## HgZn₄S₃Se₂ (Cm, #8), neutral Se-on-S antisite (site 3 of 3), 30-atom cell, from the pure elements
DFT (PBEsol) results
ΔEf: 0.28 eV

## AlSb (F-43m), (110) surface, 13.1 Å film
MACE-MPA-0+D3(BJ) (machine-learned potential) results
surface formation energy: 0.74 J/m^2

## Te (Pm-3m), (111) surface, 3.6 Å film
DFT (r2SCAN) results
remark: doubtful: it includes the strain energy of another functional's geometry
surface formation energy: 0.49 J/m^2

## GeCrTe₃, free-standing 2D crystal
RPBE results
electron affinity (EA): 4.01 eV

## In₂SeS (Pm, #6), free-standing 2D crystal, 1 layer
r2SCAN+D3(BJ) results
cleaving energy: 0.25 J/m^2

## ZrTe₂ (P3̄m1, #164), neutral O at an interstitial site, 27-atom cell, Te-rich
PBE+D3(BJ) results
ΔEf: -1.99 eV

## Cd₄S₃Se(112̄0) (P3m1, #156), 8.5 Å film
DFT (PBE) results
electron affinity (EA): 4.29 eV

## FeSi-type RuSi (P213)
DFT (LDA) results
unit-cell edge length a: 4.664 Å
ρ: 8.457 g/cc
mean nearest-neighbour distance: 2.365 Å
closest atom–atom distance: 2.365 Å
measured: a = 4.701 Å (powder), density 8.25 g/cm³ (FeSi type)

## Mg2ZnPd (Fm-3m), (110) surface, 4.6 Å film
rev-vdW-DF2 results
electron work function: 3.79 eV

## NbWMo2Se8 (P-6m2), S substituting for Se (site 4 of 4), 1 in 24
rev-vdW-DF2 results
substitutional energy: -0.56 eV

## Si₃Sn₂Ge (Cm, #8)
DFT (PBE) results
ΔEf: 0.11 eV atom⁻¹

## InGa3AlAs5 (Cm), (010) surface, 8.3 Å film
DFT (PBE) results
IP: 5.05 eV

## In₂AlAs₃(112̄0) (P3m1, #156), 6.4 Å film
DFT (PBE) results
mean nearest-neighbour distance: 2.563 Å
vertical distance between the film's topmost and bottommost nuclei: 4.916 Å
closest atom–atom distance: 2.449 Å

## Ni₃Cd₂Sn₂ (C2/m, #12), substitutional In on the Sn site, 25% In
TPSS results
N(E) within ~0.4 eV of EF: 0.625 states/eV per atom

## W₂MoGeSi₅ (Cm, #8), neutral Si-on-W antisite (next to 1 Ge and 9 Si), 27-atom cell, from the pure elements
SevenNet-0 (machine-learned potential) results
ΔEf: 1.92 eV

## VN (P6₃/mmc, #194), substitutional O on the N site, 25% O
TPSS results
N(E) within ~0.4 eV of EF: 0.498 states/eV per atom